Within PBEsol+U, trigonal rubidium lithium hafnium fluoride RbLiHfF$_6$ [P312] is found to have a mean atomic volume of 17.1 Å^3/atom.
Within BEEF-vdW, hexagonal zirconium carbide ZrC$_2$ [P6/mmm] is found to have a mean atomic volume of 9.9 Å^3/atom.
Within SCAN+rVV10, tetragonal magnesium indium silicide Mg$_5$InSi [P4/mmm] is found to have a mean atomic volume of 21.6 Å^3/atom.
Within DFT-PBEsol, cubic OsBaO$_3$ (under 8 GPa) is found to have a mean atomic volume of 12.3 Å^3/atom.
Within WC, hexagonal molybdenum dinitride [P6$_3$/mmc] (under 2.5 GPa) is found to have a mean atomic volume of 9.2 Å^3/atom.
Within rVV10, trigonal Ti$_2$CCl$_2$ [P$\bar{3}$m1] is found to have a mean atomic volume of 15.8 Å^3/atom.
Within DFT (LDA), L21 AlCu$_2$Ti is found to have a mean atomic volume of 12.8 Å^3/atom. Experiment gives AlCu2Ti (Fm-3m) a volume of 13.66 Å³/atom (diffraction).
Within DFT-r2SCAN, hexagonal lutetium gold silicide LuAuSi [P6$_3$/mmc] is found to have a mean atomic volume of 19.6 Å^3/atom. In experiments on LuAuSi (P-6m2), the volume is 18.79 Å³/atom (diffraction).
Within DFT-r2SCAN, Ti2MoAu [Fm-3m] is found to have a mean atomic volume of 16.0 Å^3/atom.
trigonal La$_2$CN$_2$O$_2$ [P$\bar{3}$m1] was studied in TM, where its mean atomic volume equals 16.5 Å^3/atom.
Within DFT-HSE06, Al1 Ga2 In1 S6 [Cm, monoclinic] is found to have a mean atomic volume of 20.4 Å^3/atom.
Within DFT-PBEsol, cubic sodium lithium titanium sulfide NaLi$_3$TiS$_4$ [P$\bar{4}$3m] is found to have a mean atomic volume of 22.4 Å^3/atom.
Within DFT-PBEsol, rhombohedral InCdPSe [R3m] is found to have a mean atomic volume of 26.7 Å^3/atom.
Within HSEsol+SOC, Pb3C2Ge [Imm2] is found to have a mean atomic volume of 21.3 Å^3/atom.
tetragonal Mo$_4$SiGe [I422] was studied in r2SCAN-L, where its mean atomic volume equals 15.0 Å^3/atom.
tetragonal intermetallic YAg$_2$Zn$_2$ [I4/mmm] ((110) plane strained biaxially by +1.2%) was studied in HSEsol, where its mean atomic volume equals 19.2 Å^3/atom.
tetragonal intermetallic Ti$_3$NbIn$_2$ [P4/mmm] (under 10 GPa) was studied in DFT-r2SCAN, where its mean atomic volume equals 17.2 Å^3/atom.
Within Stillinger-Weber (force field), trigonal HgCd$_3$STe$_3$ [P3m1] (-0.5% [11$\bar{2}$0] uniaxial strain) is found to have a mean atomic volume of 31.4 Å^3/atom.
cubic intermetallic MgLaScCd [F$\bar{4}$3m] was studied in DFT (LDA), where its mean atomic volume equals 25.1 Å^3/atom.
Within DFT-PBEsol, hexagonal intermetallic SrInSn [P6$_3$mc] is found to have a mean atomic volume of 29.1 Å^3/atom.
rhombohedral lithium hydride [R3m] was studied in DFT-HSE06, where its mean atomic volume equals 8.1 Å^3/atom. Experiment gives LiH (Fm-3m) a volume of 8.16 Å³/atom (diffraction).
Within HSE03, PtAgCu3 [R3m] is found to have a mean atomic volume of 13.9 Å^3/atom.
Within DFT-PBEsol, triclinic FeZnP$_2$O$_7$ [P1] is found to have a mean atomic volume of 11.2 Å^3/atom.
Within DFT-r2SCAN, Ga2AsSb [Pmm2] is found to have a mean atomic volume of 25.7 Å^3/atom.